Simulation summary

With DFT-LDA, we obtain for the (001) face of AgNO₃ (space group P2₁2₁2) (5.1 Å thin film) a theoretical minimum direct band gap of 2.580 eV.

With DFT (PBEsol), we obtain for the (001) face of YGaF₆ (space group Fm3̄m) (8.1 Å thin film) a theoretical minimum direct band gap of 5.442 eV.

Calculations on the (110) face of MgCuP (space group F4̄3m) (10.2 Å thin film) with r2SCAN+D4 yield a theoretical minimum direct band gap of 0.616 eV.

Calculations on the (010) surface of Cd3S2Te (space group Imm2) (19.3 Å film) with HSE06 hybrid DFT yield a theoretical minimum direct band gap of 1.614 eV.

With DFT (PBEsol), we obtain for the (100) face of HgZn₂S₃ (space group Imm2) (7.8 Å thin film) a theoretical minimum direct band gap of 1.681 eV.

With HSE12, we obtain for SrGaAlSe₄ (space group P4/nbm) a theoretical minimum direct band gap of 3.363 eV.

Calculations on an atomically thin sheet of MgTe (space group R3̄m) (1 layer thick) with r2SCAN+D4 yield a theoretical minimum direct band gap of 3.695 eV. Experiment gives bulk MgTe (F-43m) a band gap of 3.5 eV (quoted in the Experimental column of Table 1).

Calculations on the (112̄0) face of Mg₂Zn₃S₃Te₂ (space group R3m) (8.2 Å thin film) with HSE06 hybrid DFT yield a theoretical minimum direct band gap of 3.033 eV.

With HSE06 hybrid DFT, we obtain for the (110) face of Ba₃ZnN₂O (space group P4/mmm) (8.6 Å thin film) a theoretical minimum direct band gap of 1.422 eV.

With DFT (PBEsol), we obtain for the (101) face of Li₂O (space group P4₂/mnm) (10.0 Å thin film) a theoretical minimum direct band gap of 2.920 eV.

Calculations on the (010) surface of Ge3Si (space group Pmm2) (19.5 Å film, hydrogen-capped) with r2SCAN+D3(BJ) yield a theoretical minimum direct band gap of 0.594 eV.

Calculations on the (101) face of BaAl₂Te₄ (space group P4/nbm) (13.1 Å thin film) with HSE06 hybrid DFT yield a theoretical minimum direct band gap of 2.469 eV.

With r2SCAN+rVV10, we obtain for the (010) surface of SrS2 (space group C2/c) (6.7 Å film) a theoretical minimum direct band gap of 1.565 eV.

Calculations on the (010) face of PtGeSb (space group P2₁/c) (6.4 Å thin film) with HSE06 hybrid DFT yield a theoretical minimum direct band gap of 0.658 eV.

With HSE06 hybrid DFT, we obtain for the (010) face of ordered Mg₀.₅Zn₀.₅S (space group Pmc2₁) (13.5 Å thin film) a theoretical minimum direct band gap of 3.830 eV.

Calculations on the (100) face of PbSn₄SeTe₄ (space group I4/mmm) (8.8 Å thin film) with rev-vdW-DF2 yield a theoretical minimum direct band gap of 0.530 eV.

Calculations on the (001) face of HfO₂ (space group C2/m) (8.1 Å thin film) with HSE06 hybrid DFT yield a theoretical minimum direct band gap of 5.972 eV. When bulk HfO2 (phase not stated) is measured, the smallest direct gap is 5.9 eV.

Calculations on Na₂AgCl₃ (space group Immm) with HSE06 hybrid DFT yield a theoretical minimum direct band gap of 4.527 eV.

With HSE12, we obtain for the (001) surface of SnGeO4 (space group C2/m) (14.8 Å film) a theoretical minimum direct band gap of 4.657 eV.

Calculations on the (100) face of Ge (space group P4₃2₁2) (film thickness: 8.9 Å, termination: H) with rMS-RPBEl yield a theoretical minimum direct band gap of 1.224 eV.

With HISS, we obtain for HfGeO₄ (space group P4̄2₁m) a theoretical minimum direct band gap of 5.457 eV.

With DFT-LDA, we obtain for the (010) face of PbCd₂SeTe₂ (space group Cm) (4.5 Å thin film) a theoretical minimum direct band gap of 1.813 eV.

Calculations on the (010) face of Cs₂BaCd₂Te₄ (space group C2/m) (7.1 Å thin film) with HSE12 yield a theoretical minimum direct band gap of 1.248 eV.

With HSE06 hybrid DFT, we obtain for a (001) film of CaMgF4 (about 8 Å thick (on the ordered crystal's own axes), with H for the outermost F) a theoretical minimum direct band gap of 5.705 eV.

With HSEsol, we obtain for the (101) surface of AgAlSe2 (space group P42/m) (8.6 Å film) a theoretical minimum direct band gap of 3.502 eV. As measured, bulk AgAlSe2 (I-42d) has a band gap of 2.55 eV.

Calculations on the (112̄0) face of Ca₂Cu₂AsSb (space group P6̄m2) (6.4 Å thin film) with HSEsol yield a theoretical minimum direct band gap of 1.004 eV.

With r2SCAN meta-GGA, we obtain for a film with its surfaces parallel to the (112̄0) planes of KCuCl₂ (slab thickness of about 10 Å, indexed in the ordered cell, K atoms nearest the surface replaced with Rb) a theoretical minimum direct band gap of 3.458 eV.

Calculations on CsTlF₂ (space group C2/m) with r2SCAN+D4 yield a theoretical minimum direct band gap of 4.268 eV.

With DFT-LDA, we obtain for the (010) face of Rb₂Au₂SeTe (space group Amm2) (7.0 Å thin film) (remark: doubtful: the cells may differ in a second way, such as a distortion that only some of them made, so their differences needn't come from the stated change) a theoretical minimum direct band gap of 1.618 eV.

Calculations on the (010) face of K₂PdS₂ (space group Cmc2₁) (11.5 Å thin film) with DFT (PBEsol) yield a theoretical minimum direct band gap of 0.719 eV.

With HSE12+SOC, we obtain for the (100) face of ThNCl (space group P4/nmm) (12.1 Å thin film) a theoretical minimum direct band gap of 4.476 eV.

Calculations on the (010) face of CaNb₂O₆ (space group C2/m) (7.6 Å thin film) with DFT-LDA yield a theoretical minimum direct band gap of 3.537 eV.